Computed values

Mn₂PN₃ in P1, #1 | r²SCAN+rVV10 | volume: 10.7 Å³/atom
CrReO₃F₃ in P1, #1 | r²SCAN+U | density: 5.68 g/cm³
MgSnBr₄ in C2/m, #12 | r²SCAN+rVV10 | formation energy: -1.22 eV/atom
K₂PtBr₄ in P4/mmm, #123 | rev-vdW-DF2 | formation energy: -1.13 eV/atom; vs experimental value: formation enthalpy -915.2 kJ/mol (298.15 K, National Bureau of Standards selected thermochemical value)
SrLa₂Nb₂O₉ in R32, #155 | r2SCAN meta-GGA | volume: 13.0 Å³/atom
S₂Br₂ in Aea2, #41 | r²SCAN+rVV10 | density: 3.08 g/cm³ | energy above competing phases: 19 meV/atom | cohesive energy: 2.31 eV/atom
LuAuS₂ in P2₁/c, #14 | r2SCAN meta-GGA | bulk modulus: 56 GPa
LiZr₂N₃ in R3m, #160 | r2SCAN meta-GGA | net magnetic moment: 0.00 μB/atom
Ca₇Ge in Fm3̄m, #225 | r2SCAN meta-GGA | formation energy: 0.01 eV/atom
Li₃Ni₂Mn₃O₈ in C2/m, #12 | r²SCAN+rVV10 | formation energy: -1.92 eV/atom
LaBe₂H₇ in Pa3̄, #205 | HSE06 hybrid DFT | calculated least direct gap: 4.60 eV
MgCuAs in P4/nmm | HSE06 hybrid DFT | formation energy: -0.47 eV/atom
ordered inverse spinel Mg₂SnO₄ in P4₁22, #91 | G0W0 from r²SCAN, before the exciton | calculated band gap by G0W0, before the exciton: 5.79 eV
Tl2HgO2 in C2/m | r²SCAN+rVV10 | volume: 23.1 Å³/atom
cotunnite-type BaBrCl | HSE06 hybrid DFT | calculated band gap: 5.65 eV
(SBrF2)(BF4) in P-1 | r²SCAN+D4 | formation energy: -2.09 eV/atom